{"formula": "V2Ti3Ge3", "sg": "P6_3/mcm", "xc": "PBE", "atomic volume [Å³ per atom]": 15.2}
{"formula": "AgIn", "sg": "Pm", "case": "-0.8% biaxial strain in the (001) plane", "xc": "SevenNet-l3i5 (machine-learned potential)", "elastic strain energy [meV/atom]": 0.304, "mean in-plane stress (negative in compression) [GPa]": -0.281}
{"formula": "SnS2 (tin disulfide)", "sg": "Fd-3m", "case": "+2% uniaxial strain along [110]", "xc": "r²SCAN", "volumetric mass density [g cm⁻³]": 4.227, "mean nearest-neighbor separation [Å]": 2.569, "minimum distance from S to its nearest neighbors [Å]": 2.569, "maximum distance from S to its first-shell neighbors [Å]": 2.595, "mean transverse normal strain [%]": -0.440, "measured": "unstrained SnS2 (berndtite (beta), P-3m1): density 4.46 g/cm³"}
{"formula": "Ni2GeSi", "sg": "P21/m", "xc": "MACE-MPA-0 (machine-learned potential)", "atomic volume [Å³ per atom]": 12.9}
{"formula": "WC-type NbN", "sg": "P-6m2", "xc": "LDA", "atomic volume [Å³ per atom]": 10.5, "measured": "volume 10.44 Å³/atom (diffraction)"}
{"formula": "Cu2CdSnO4", "sg": "C2/m", "case": "-1% biaxial strain in the (001) plane", "xc": "PBE", "remark": "doubtful: the gap is so narrow that the bands may be crossed or inverted", "calculated bandgap [eV]": 0.05}
{"formula": "trigonal selenium", "case": "at 2 GPa", "xc": "PET-MAD-S 1.6+D3(BJ) (machine-learned potential)", "lowest zone-center optical phonon frequency (negative if imaginary) [cm-1]": 119.7}
{"formula": "NbTaAsP", "sg": "Imm2", "case": "+2.4% biaxial strain in the (001) plane, other dimensions held", "xc": "PBEsol", "remark": "doubtful", "⟨vF⟩ [10⁵ m/s]": 3.156}
{"formula": "L10 MnPt", "case": "+4.5% shear strain between [100] and [001]", "xc": "LDA", "net spin moment [μB per atom]": 0.00}
{"formula": "Mo2Ta2SeTe7", "sg": "Pm", "case": "+1.5% biaxial strain in the (001) plane", "xc": "r²SCAN+SOC", "density of states within about 0.4 eV of the Fermi energy [states/eV per atom]": 0.425}
{"formula": "ZnSnN2 (zinc tin nitride)", "sg": "P3m1", "xc": "LDA", "heat of formation [eV atom⁻¹]": -0.32}
{"formula": "RuZrBa2O6", "sg": "P4/mmm", "xc": "PBE", "net spin moment [μB per atom]": 0.21}
{"formula": "NiAs-type molybdenum mononitride", "sg": "P6_3/mmc", "case": "+2.25% uniaxial strain along [0001]", "xc": "PBEsol", "atomic volume [Å³ per atom]": 9.9, "measured": "unstrained MoN (P63mc): volume 10.01 Å³/atom (diffraction)"}
{"formula": "Al4CaSrSi4", "sg": "P2/m", "case": "-3% biaxial strain in the (001) plane", "xc": "RPBE", "remark": "doubtful", "density of states within about 0.2 eV of the Fermi energy [states/eV per atom]": 0.090}
{"formula": "ScB7N8", "sg": "Cm", "xc": "PBE+D3(BJ)", "remark": "doubtful", "electron effective mass [mₑ]": 3.45}
{"formula": "chalcopyrite cadmium tin arsenide", "xc": "optB88-vdW", "remark": "without LO-TO splitting", "maximum zone-center phonon frequency (no LO-TO splitting) [cm-1]": 207}
{"formula": "CrRb3Br6", "sg": "I4/mmm", "case": "at 2 GPa", "xc": "AM05", "net spin moment [μB per atom]": 0.30}
{"formula": "MnS (manganese sulfide)", "sg": "R-3m", "case": "+0.8% uniaxial strain along [0001]", "xc": "WC", "largest local spin magnetic moment μ_spin [μB]": 4.107, "elastic strain energy [meV/atom]": 0.319, "σ_uniaxial (tensile > 0) [GPa]": 0.806, "measured": "unstrained MnS (α, Fm-3m): ordered moment 5 μB (for Mn, low temperature, neutron diffraction)"}
{"formula": "Zn3CdMg2O6", "sg": "P3m1", "case": "-1% biaxial strain in the (11-20) plane", "xc": "MACE-MPA-0 (machine-learned potential)", "elastic strain energy [meV/atom]": 1.866, "mean in-plane stress (negative in compression) [GPa]": -2.869}
{"formula": "Sn", "sg": "P63/mmc", "xc": "PBE", "volumetric mass density [g cm⁻³]": 5.368, "mean nearest-neighbor separation [Å]": 2.874, "cell parameter a [Å]": 4.698, "unit cell dimension c [Å]": 15.37, "average distance from the Sn site to its 4 nearest neighbors [Å]": 2.879, "measured": "Sn (white tin (β, body-centred tetragonal), I41/amd): density 7.3 g/cm³"}
{"formula": "ordered Sn0.5Si0.5O2", "sg": "F-43m", "xc": "r²SCAN", "remark": "doubtful", "harmonic mean of the directional hole effective masses [mₑ]": 2.579}
{"formula": "14H-SiC", "sg": "P3m1", "xc": "PBE0@PBE", "calculated bandgap [eV]": 3.36, "measured": "SiC (phase not stated): band gap 2.86 eV (298 K, one of two polymorphs)"}
{"formula": "ordered AlSe0.5S0.5", "case": "nanosheet, on the lattice of Ga2SeS", "xc": "PBEsol", "remark": "doubtful", "ionization energy [eV]": 6.03}
{"formula": "Li2CaGeO4", "sg": "I-42m", "case": "-0.5% biaxial strain in the (001) plane", "xc": "PBEsol", "atomic volume [Å³ per atom]": 10.8, "measured": "unstrained Li2CaGeO4 (I-42m): volume 10.89 Å³/atom (diffraction)"}
{"formula": "BiTaO4", "sg": "Cmmm", "xc": "PBEsol", "volumetric mass density [g cm⁻³]": 8.925, "mean nearest-neighbor separation [Å]": 2.037, "cell parameter a [Å]": 7.194, "unit-cell edge length b [Å]": 7.302, "unit cell dimension c [Å]": 3.216, "average distance from the Bi site to its 6 nearest neighbors [Å]": 2.334, "measured": "BiTaO4 (phase not stated): density 9.149 g/cm³ (from XRD lattice parameters)"}
{"formula": "Ni4CoSi10", "sg": "C2/m", "case": "+1% biaxial strain in the (001) plane", "xc": "r²SCAN", "density of states within about 0.4 eV of the Fermi energy [states/eV per atom]": 0.190}
{"formula": "Ge2C3", "sg": "R3m", "case": "at 2 GPa", "xc": "r²SCAN+rVV10", "calculated bandgap [eV]": 0.00}
{"formula": "BiSbBr6", "case": "sheet", "xc": "PBEsol", "lowest zone-center optical phonon frequency (negative if imaginary) [cm-1]": 27.77}
{"formula": "Al3Ga4As7", "sg": "Cm", "case": "Cm order with 43% unlike pairs", "xc": "PBEsol", "remark": "doubtful: it includes the strain energy of another functional's geometry", "energy per atom referenced to the Cm-ordered phase with 48% unlike pairs [meV/atom]": -0.292}
{"formula": "FeCo9", "sg": "P-6m2", "case": "+1.5% uniaxial strain along [1-100]", "xc": "MEAM (force field)", "elastic strain energy [meV/atom]": 1.759, "σ_uniaxial (tensile > 0) [GPa]": 3.365}
{"formula": "RuTiSr2O6", "sg": "P4/mmm", "case": "-3% biaxial strain in the (001) plane", "xc": "PBE", "strain component in the direction normal to (001) [%]": 2.312}
{"formula": "Ga3As2P", "sg": "P3m1", "xc": "PET-MAD-S 1.6+D3(BJ) (machine-learned potential)", "bulk modulus B [GPa]": 70}